compound  space group  system  theory  remark  calculated band gap E_g [eV]  observed
InSbTe2  R3m  (11-20) surface, 6.4 Å film  WC  doubtful: the gap is so narrow that the bands may be crossed or inverted  0.0  -
FeRhCu₂  I-4m2, No. 119  (100) slab, 3.7-Å-thick slab  PBEsol  -  0.0  -
LaIr₂GeP  P4/nmm, No. 129  (100) slab, 8.3-Å-thick slab  MS0  -  0.0  -
TlAg₃Al₂F₁₀  Pmm2, No. 25  -  DD-r²SCANH  -  5.8  -
MnPtGe  P-6m2  (11-20) surface, 10.6 Å film  HSE06  -  0.0  -
Ba2IrCuS4O2  C2/m  -  HSE06  -  0.0  -
Rb2NaIrBr6  P-3m1  (10-10) surface, 12.7 Å film  HSE06  -  3.3  -
NbMo₂  P-3m1, No. 164  -  PBEsol+DMFT  -  0.0  -
Nb₃PdS₆  R-3, No. 148  (11-20) slab, 5.8-Å-thick slab  r²SCAN+D3(BJ)  -  0.0  -
1T-hafnium(IV) selenide  P-3m1, No. 164  ultrathin sheet, thickness 1 layer  rev-vdW-DF2  -  0.5  bulk HfSe2 (P-3m1): band gap = 1.1 eV
Mo₈Ru  I4/mmm, No. 139  (110) slab, 6.6-Å-thick slab  HISS  -  0.0  -
ZrMoSi  Pnma, No. 62  (001) slab, 12.3-Å-thick slab  HSE06  -  0.0  -
H₂Cd₂O₃  P-3m1, No. 164  ultrathin sheet, 2-layer  GW (G₀W₀@PBE)  -  2.2  -
CaPdGa2Ge  I4mm  (100) surface, 4.1 Å film  HSE06  -  0.0  -
YRhZn  P-62m  (10-10) surface, 6.1 Å film  r2SCAN  -  0.0  -
ScIn₃Ga₄O₁₂  C2/m, No. 12  -  PBEsol  -  1.9  -
KCuTe  P-6m2  (11-20) surface, 15.4 Å film  HISS  -  2.2  -
Mg₂Hg₄MnZnTe₈  I-42m, No. 121  -  r²SCAN+rVV10  -  0.6  -
Be3ZnO4  I-42m  (100) surface, 4.0 Å film  PBEsol  -  0.3  -
KAg2VO4  I-42m  -  PBEsol  -  1.1  -
VCo₃  P6₃/mmc, No. 194  -  r2SCAN  -  0.0  -
CdO (cadmium monoxide)  Pm-3n, No. 223  (110) slab, 8.8-Å-thick slab  PBEsol  -  0.9  bulk CdO (Fm-3m): optical gap = 2.3 eV
Sr3SiO  Pnma  -  HSE06  -  0.8  band gap = 0.84 eV (powder, diffuse reflectance)
Ta₅Fe  P4/mmm, No. 123  -  HSE06  -  0.0  -
Cs2PdTe2  Immm  (010) surface, 8.2 Å film  HSE06  -  1.7  -
BaPbSr₂Hf₂S₈  Amm2, No. 38  -  HSE06  -  1.6  -
Zr₆PdTe₂  P-62m, No. 189  -  r²SCAN+SOC  -  0.0  -
In₂NAs  Pmc2₁, No. 26  (110) slab, 13.5-Å-thick slab  r²SCAN+SOC  -  0.5  -
CoTi2Ge2  P4/mbm  -  vdW-DF-cx  -  0.0  -
NiCu₂Al₂  Cm, No. 8  -  optB86b-vdW  -  0.0  -
Ti₃RhPt₂  P4/mmm, No. 123  (110) slab, 8.0-Å-thick slab  HSE06  -  0.0  -
AgAlTe₂ (silver aluminum ditelluride)  Pmn2₁, No. 31  (010) slab, 8.8-Å-thick slab  HSE06  -  1.3  bulk AgAlTe2 (chalcopyrite, I-42d): band gap = 2.27 eV (300 K)